Computed values

[GFN1-xTB (tight binding)] Si3C2Ge (space group #44), B dopant on a C site (BC), 25% B: DOS within ~0.4 eV of E_F = 0.102 states/eV per atom
[PET-MAD-S 1.6 (machine-learned potential)] fcc metallic silver (001), 6.1 Å film: surface energy γ = 1.04 J/m² [expt.: Ag (Fm-3m): mean surface energy = 1.14 J/m² (crystal-vapor)]
[LDA] In2Ga3AlSb6 (space group #156), neutral missing Ga atom (VGa) (site 2 of 3), 36-atom cell (remark: doubtful): net spin magnetic moment per cell = 0.468 μ_B, maximum atom-resolved spin moment = 0.084 μ_B
[PBE] MgZn3O4 (space group #38), Al dopant on a Zn site (AlZn) (site 2 of 2), 1 in 12: substitution energy E_sub = -2.75 eV
[HSE06@PBE] LiP5 (100) (space group #33), 5.2 Å film: calculated band-gap energy = 1.33 eV
[PBE] Na2CdPb (space group F-43m): formation energy = -0.16 eV per atom
[PBE+D3(BJ)] Hf2TiSe6 (space group #12), isolated sheet, 2 layers: average nearest-neighbor distance ⟨d_NN⟩ = 2.606 Å, geometric thickness (center to center of the outermost atoms) = 9.283 Å, mean interlayer distance = 6.035 Å
[r2SCAN] RbAuI3 (100) (space group #12), 17.6 Å film: calculated E_g (direct) = 0.865 eV
[r2SCAN] nickel monoaluminide (001) (space group #59), 20.4 Å film: calculated band-gap energy = 0.00 eV [expt.: bulk NiAl (CsCl structure, Pm-3m): band gap = 0 eV (metallic, no gap)]
[r2SCAN] SnPb2SiCGe3 (space group Amm2): formation energy = 0.47 eV per atom
[PBE] LuInAsCl, isolated sheet (remark: doubtful): ionization potential (IP) = 4.84 eV
[PBEsol] BiFeO3 (space group R3c) (remark: not the ground state): density ρ = 9.022 g/cm³, average nearest-neighbor distance ⟨d_NN⟩ = 2.030 Å, unit-cell edge length a = 5.459 Å, c-axis length = 13.38 Å, avg. distance from Fe to its 6 NNs = 1.964 Å [expt.: density = 8.38 g/cm³ (bulk), a = 5.575, c = 13.865 Å (polycrystal, 300 K, time-of-flight neutron diffraction)]